Computed values

CHGNet 0.3.0 (machine-learned potential) gives bcc elemental tantalum (biaxial ε_∥ = +1%, (001) plane) a volume of 18.4 Å³ per atom. Measurements on unstrained Ta (Im-3m) find a volume of 18.01 Å³/atom (diffraction).
BLYP gives CsCl-type AlRh a calculated band gap of 0.00 eV.
PET-OMAD-S (machine-learned potential) predicts that hcp strontium has an elastic Debye temperature of 132.2 K. Measurements on Sr (Fm-3m) find a Debye temperature of 147 K (0 K, calorimetric).
r2SCAN predicts that AlAs2Ga2Sb [Cm] has a hole mass (harmonic mean over directions) of 0.149 m_e.
PET-OMat-S (machine-learned potential) predicts that NiBe3 intermetallic [Pm-3m] has an energy of formation of -0.29 eV per atom.
PBEsol gives C2SiW [P63mc] a volume of 11.6 Å³ per atom.
PBEsol predicts that Pb2SnTiO6 (lead tin titanium oxide) [P4/mmm] (under 6 GPa) has a hole mass (harmonic mean over directions) of 0.447 m_e.
PBE+D3(BJ) gives ordered Cd0.5Hg0.5Br2 [P-4m2] a volume of 33.1 Å³ per atom.
SevenNet-l3i5 (machine-learned potential) predicts that NaNbO3 [R3m] has a volume of 13.1 Å³ per atom. Experimentally, NaNbO3 (Pbcm) has a volume of 11.89 Å³/atom (diffraction).
LDA predicts that BaSiN2 [R3m] (on the lattice of PbSiN2) has a calculated smallest direct gap of 0.528 eV. Measurements on unstrained BaSiN2 (Cmce) find a band gap of 4.1 eV (powder, diffuse reflectance).
PBEsol gives vacancy-ordered double perovskite cesium hexaiodotellurate(IV) a lowest optical phonon at the zone centre (negative if imaginary) of 12.66 cm⁻¹, a mean electronic relative permittivity of 5.944, a long-wavelength refractive index (mean over directions) of 2.438 and a birefringence (extraordinary less ordinary index) of 0.000.
PBEsol gives IrPt intermetallic [R-3m] a density of 22.12 g/cm³, a mean distance to the nearest neighbour of 2.729 Å, a lattice constant a of 2.750 Å, a lattice constant c of 13.31 Å and a mean distance from the Ir site to its 12 nearest neighbours of 2.739 Å.